Calculated properties

According to DFT (PBEsol), ordered PbS0.2Te0.8 [I4/mmm, No. 139] (under an applied pressure of 1.5 GPa) has a V/N of 31.0 A^3/atom.

At the SevenNet-0 (machine-learned potential) level, PbHf2Sr3O9 [P-3m1, No. 164] shows a V/N of 14.7 A^3/atom.

According to SevenNet-0 (machine-learned potential), CaCu5-type Co5Gd (uniaxial strain ε = -1.5% along [0001]) has a V/N of 13.9 A^3/atom. Experimentally, unstrained Co5Gd (P6/mmm) has a volume of 14.16 Å³/atom (diffraction).

According to PET-MAD-S 1.6 (machine-learned potential), CsPbBr3 [I4/mcm] has a V/N of 40.6 A^3/atom. In experiments on CsPbBr3 (Pnma), the volume is 39.66 Å³/atom (293 K, diffraction).